First-principles data

Task: estimate the PBEsol result for cerussite (PbCO3) (space group Pnma).
Answer: lattice constant a 6.061 Å, lattice constant b 5.164 Å, lattice constant c 8.495 Å, density 6.674 g/cm³ and mean distance to the nearest neighbour 1.553 Å
Experiment gives it a = 5.182, b = 8.495, c = 6.144 Å (aragonite type, single crystal, 300 K, Pmcn setting, single-crystal XRD, on the paper's own axes) and a density of 6.582 g/cm³ (cerussite, 299 K, X-ray).

Task: estimate the PBE result for SrTiO3 (space group R3m).
Answer: lattice constant a 5.581 Å, lattice constant c 6.860 Å, density 4.939 g/cm³ and mean distance to the nearest neighbour 2.058 Å
Measurements on SrTiO3 (Pm-3m) find a density of 5.13 g/cm³ (specific gravity).

Task: estimate the PBE+D3(BJ) result for Cl₂MoP₂Re (space group Cm) (-3% biaxial strain in the (100) plane).
Answer: lattice constant a 12.75 Å, lattice constant b 3.056 Å, lattice constant c 5.239 Å, density 6.840 g/cm³, mean distance to the nearest neighbour 2.394 Å and shortest distance from Mo to its first shell of neighbours 2.397 Å

Q: What does PBE give for chromium molybdenum nitride (CrMoN₂) (space group Pmm2)?
A: The lattice constant a is 2.731 Å, the lattice constant b is 2.794 Å, the lattice constant c is 4.811 Å, the density is 7.961 g/cm³, the mean distance to the nearest neighbour is 2.097 Å and the shortest distance from Cr to its first shell of neighbours is 2.086 Å.

Task: estimate the PBE result for In₂PSb (space group P4̄m2).
Answer: lattice constant a 4.447 Å, lattice constant c 6.314 Å, density 5.084 g/cm³ and mean distance to the nearest neighbour 2.684 Å

Q: What does PBEsol give for CdI2-type rhodium ditelluride (-1.2% biaxial strain in the (0001) plane)?
A: The lattice constant a is 3.861 Å, the lattice constant c is 5.373 Å, the density is 8.573 g/cm³, the mean distance to the nearest neighbour is 2.627 Å, the shortest distance from Rh to its first shell of neighbours is 2.627 Å and the longest distance from Rh to its first shell of neighbours is 2.627 Å.
In experiments on unstrained RhTe2 (CdI2 type, P-3m1), a = 3.92, c = 5.41 Å (high-temperature form). In experiments on unstrained RhTe2 (P-3m1), the density is 8.26 g/cm³ (X-ray density).

Q: What does r²SCAN give for tantalum niobium oxide (TaNb₃O₈) (space group Pmmm) (+0.5% biaxial strain in the (001) plane)?
A: The lattice constant a is 2.913 Å, the lattice constant b is 7.016 Å, the lattice constant c is 6.977 Å, the density is 6.845 g/cm³, the mean distance to the nearest neighbour is 2.015 Å and the shortest distance from Ta to its first shell of neighbours is 1.989 Å.

Task: estimate the PBEsol result for copper manganese oxide (CuMnO₂) (space group P1̄) (+1.2% biaxial strain in the (100) plane).
Answer: lattice constant a 2.829 Å, lattice constant b 3.121 Å, lattice constant c 5.939 Å, density 5.533 g/cm³, mean distance to the nearest neighbour 1.854 Å and shortest distance from Cu to its first shell of neighbours 1.835 Å
When CuMnO2 (triclinic distorted delafossite, C-1 setting, P-1) is measured, a = 5.575, b = 2.88, c = 5.893 Å (2 K, neutron powder diffraction, on the paper's own axes). When unstrained CuMnO2 (crednerite, C2/m) is measured, the density is 5.34 g/cm³.

Q: What does PBE give for the Fe-W-Sn compound FeWSn₂ (space group P2₁)?
A: The lattice constant a is 5.330 Å, the lattice constant b is 5.117 Å, the lattice constant c is 5.337 Å, the density is 10.91 g/cm³, the mean distance to the nearest neighbour is 2.675 Å and the β of the conventional cell is 93.57 °.

Task: estimate the PBEsol result for iron nickel boride (FeNiB₂) (space group Pmn2₁) (-1% biaxial strain in the (001) plane).
Answer: lattice constant a 3.040 Å, lattice constant b 5.045 Å, lattice constant c 3.964 Å, density 7.438 g/cm³, mean distance to the nearest neighbour 1.956 Å and shortest distance from Ni to its first shell of neighbours 2.116 Å

Task: estimate the PBE+D3(BJ) result for 2H-tungsten(IV) selenide (space group P6₃/mmc) (-0.75% biaxial strain in the (0001) plane).
Answer: lattice constant a 3.256 Å, lattice constant c 12.83 Å, density 9.637 g/cm³, mean distance to the nearest neighbour 2.532 Å, shortest distance from Se to its first shell of neighbours 2.532 Å and longest distance from Se to its first shell of neighbours 2.532 Å
Experiment gives unstrained WSe2 (2H, P63/mmc) a = 3.286 Å. Experiment gives unstrained WSe2 (P63/mmc) a density of 9.2 g/cm³.

Q: What does PBEsol give for AsGa₄Sb₃ (space group P4̄3m)?
A: The lattice constant a is 6.002 Å, the density is 5.524 g/cm³ and the mean distance to the nearest neighbour is 2.553 Å.

Q: What does PBE give for ScSi2TaO8 (space group I-4m2) (-1% uniaxial strain along [001])?
A: The lattice constant a is 6.576 Å, the lattice constant c is 5.912 Å, the density is 5.327 g/cm³, the mean distance to the nearest neighbour is 1.718 Å, the shortest distance from Si to its first shell of neighbours is 1.642 Å and the longest distance from Si to its first shell of neighbours is 1.644 Å.

Task: estimate the PBE+U result for KCoGaF6 (space group Imma).
Answer: lattice constant a 7.219 Å, lattice constant b 7.412 Å and lattice constant c 10.49 Å

Task: estimate the PBE+D3(BJ) result for tungsten molybdenum sulfide (W₃MoS₈) (space group P6̄m2).
Answer: lattice constant a 3.152 Å, lattice constant c 24.23 Å, density 7.199 g/cm³, mean distance to the nearest neighbour 2.405 Å, shortest distance from W to its first shell of neighbours 2.407 Å and longest distance from W to its first shell of neighbours 2.407 Å

Task: estimate the r²SCAN result for GePb₂Sn (space group P3m1) (at 2 GPa).
Answer: lattice constant a 4.487 Å, lattice constant c 15.34 Å, density 7.522 g/cm³, mean distance to the nearest neighbour 2.765 Å, shortest distance from Pb to its first shell of neighbours 2.719 Å and longest distance from Pb to its first shell of neighbours 2.935 Å

Q: What does PBE give for AuScSeTe (space group P3m1) (at 2 GPa)?
A: The lattice constant a is 4.388 Å, the lattice constant c is 6.636 Å, the density is 6.732 g/cm³, the mean distance to the nearest neighbour is 2.642 Å and the mean distance from the Sc site to its 4 nearest neighbours is 2.755 Å.

Task: estimate the PBE result for lanthanum indium tin silicide (La₄InSnSi₄) (space group P4/m) (at 3 GPa).
Answer: lattice constant a 7.413 Å, lattice constant c 4.436 Å, density 6.142 g/cm³, mean distance to the nearest neighbour 2.784 Å, shortest distance from Sn to its first shell of neighbours 3.013 Å and longest distance from Sn to its first shell of neighbours 3.013 Å

Q: What does PBEsol give for Cd₃SeTe₂ (space group Cm) (-1% uniaxial strain along [001])?
A: The lattice constant a is 14.93 Å, the lattice constant b is 4.524 Å, the lattice constant c is 12.54 Å, the density is 5.799 g/cm³, the mean distance to the nearest neighbour is 2.723 Å and the shortest distance from Se to its first shell of neighbours is 2.641 Å.

Q: What does PBEsol give for copper indium tungsten oxide (CuInW₂O₈) (space group C2/c) (-1.2% biaxial strain in the (100) plane)?
A: The lattice constant a is 9.664 Å, the lattice constant b is 11.49 Å, the lattice constant c is 4.920 Å, the density is 8.195 g/cm³, the mean distance to the nearest neighbour is 1.896 Å and the shortest distance from In to its first shell of neighbours is 2.120 Å.
Measurements on CuInW2O8 (C2/c) find a = 9.658, b = 11.65, c = 4.986 Å (X-ray diffraction, on the paper's own axes).

Q: What does PBE give for Cs2TeSe2 (space group Cmc21) (+1.6% uniaxial strain along [010])?
A: The lattice constant a is 8.162 Å, the lattice constant b is 12.07 Å, the lattice constant c is 8.418 Å, the density is 4.418 g/cm³, the mean distance to the nearest neighbour is 3.034 Å and the shortest distance from Cs to its first shell of neighbours is 3.696 Å.

Q: What does PBE give for the Sr-Ni-Ag-In compound SrNi₂Ag₆In₃ (space group P6/mmm)?
A: The lattice constant a is 8.493 Å and the lattice constant c is 4.076 Å.

Task: estimate the PBEsol result for KH2PO3S (space group Cm) (+1% biaxial strain in the (100) plane).
Answer: lattice constant a 6.431 Å, lattice constant b 6.317 Å, lattice constant c 5.966 Å, density 2.210 g/cm³, mean distance to the nearest neighbour 1.505 Å and shortest distance from K to its first shell of neighbours 2.837 Å
Experiment gives KH2PO3S (Cm) a = 6.549, b = 6.317, c = 5.894 Å (293 K, X-ray diffraction, on the paper's own axes).

Q: What does PBEsol give for theta-TaN (space group P-6m2)?
A: The lattice constant a is 2.926 Å, the lattice constant c is 2.873 Å, the density is 15.19 g/cm³, the mean distance to the nearest neighbour is 2.218 Å, the shortest distance from Ta to its first shell of neighbours is 2.218 Å and the longest distance from Ta to its first shell of neighbours is 2.218 Å.
Experiment gives it a = 2.936, c = 2.885 Å (B_h). Experiment gives TaN (phase not stated) a density of 14.1 g/cm³ (X-ray density).

Task: estimate the PBE result for titanium iron oxide (TiFe₃O₆) (space group R3).
Answer: lattice constant a 5.047 Å, lattice constant c 14.01 Å, density 5.020 g/cm³ and mean distance to the nearest neighbour 1.927 Å

Q: What does PBE give for barium aluminum tantalum selenide (Ba₂AlTaSe₆) (space group P4/mmm) (at 1 GPa)?
A: The lattice constant a is 5.080 Å, the lattice constant c is 10.23 Å, the density is 6.014 g/cm³, the mean distance to the nearest neighbour is 2.723 Å, the shortest distance from Ba to its first shell of neighbours is 3.455 Å and the longest distance from Ba to its first shell of neighbours is 3.762 Å.

Task: estimate the PBE result for rutile-type silicon(IV) oxide (at 6 GPa).
Answer: lattice constant a 4.196 Å, lattice constant c 2.683 Å, density 4.224 g/cm³, mean distance to the nearest neighbour 1.768 Å, shortest distance from Si to its first shell of neighbours 1.768 Å and longest distance from Si to its first shell of neighbours 1.815 Å
When SiO2 (stishovite (rutile structure), P42/mnm) at ambient pressure is measured, the density is 4.29 g/cm³ (298 K). When SiO2 (stishovite, P42/mnm) at ambient pressure is measured, a = 4.179, c = 2.665 Å (298 K, X-ray diffraction).

Task: estimate the PBE+U result for strontium manganese vanadium oxide (SrMnV₂O₈) (space group P2₁/m).
Answer: lattice constant a 7.435 Å, lattice constant b 5.492 Å, lattice constant c 8.735 Å and β of the conventional cell 104.4 °

Q: What does PBEsol give for AsGaPTl (space group P3m1) (+1% uniaxial strain along [0001])?
A: The lattice constant a is 4.086 Å, the lattice constant c is 6.903 Å, the density is 6.324 g/cm³, the mean distance to the nearest neighbour is 2.497 Å, the shortest distance from P to its first shell of neighbours is 2.460 Å and the longest distance from P to its first shell of neighbours is 2.603 Å.

Task: estimate the PBEsol result for C54-titanium disilicide (at 6 GPa).
Answer: lattice constant a 4.702 Å, lattice constant b 8.064 Å, lattice constant c 8.415 Å, density 4.331 g/cm³, mean distance to the nearest neighbour 2.496 Å and shortest distance from Si to its first shell of neighbours 2.491 Å
When TiSi2 (Fddd) is measured, a = 4.8, b = 8.27, c = 8.55 Å (quoted from Rosenkranz and Frommeyer, on the paper's own axes). When TiSi2 (Fddd) at ambient pressure is measured, the density is 4.13 g/cm³ (pycnometry).

Task: estimate the PBE result for magnesium zinc oxide (MgZn₂O₃) (space group Cm).
Answer: lattice constant a 17.08 Å, lattice constant b 3.298 Å, lattice constant c 5.249 Å, density 4.561 g/cm³, mean distance to the nearest neighbour 1.995 Å and β of the conventional cell 90.00 °

Q: What does PBEsol give for barium bismuth tantalum oxide (Ba₂BiTaO₆) (space group C2/m) (-1% biaxial strain in the (001) plane)?
A: The lattice constant a is 10.29 Å, the lattice constant b is 5.949 Å, the lattice constant c is 6.106 Å, the density is 8.210 g/cm³, the mean distance to the nearest neighbour is 2.159 Å and the shortest distance from Bi to its first shell of neighbours is 2.334 Å.